Computed values

PET-OMat-S (machine-learned potential) run on Mo1 Si6 W2 [C222], -1% (001) biaxial strain finished: cell volume per atom = 13.4 Å³/atom
SevenNet-0+D3(BJ) (machine-learned potential) run on La1 Na1 O2 [R-3m] finished: cell volume per atom = 15.9 Å³/atom
GGA-PBE run on open-framework Si (Si24) finished: cell volume per atom = 22.1 Å³/atom; vs experiment: Si (Fd-3m): volume 20.02 Å³/atom (300 K, diffraction)
GGA-PBEsol run on Ta5Pt3Si8 [Pm], +0.75% biaxial strain in the (001) plane finished: cell volume per atom = 15.0 Å³/atom
PET-OMAD-S+D3(BJ) (machine-learned potential) run on K1 Mo3 S3 [P63/m], -1.5% (0001) biaxial strain finished: cell volume per atom = 18.2 Å³/atom
GGA-PBE run on F3 N3 Pb2 Zr2 [Pmmm] finished: cell volume per atom = 15.4 Å³/atom
LDA run on YNbO4 [P-4m2], at 3 GPa finished: cell volume per atom = 10.7 Å³/atom; vs experiment: YNbO4 (C2/c) at ambient pressure: volume 12.36 Å³/atom (diffraction)
PET-OMat-S (machine-learned potential) run on As2 Ga3 P1 [Pmm2] finished: cell volume per atom = 22.8 Å³/atom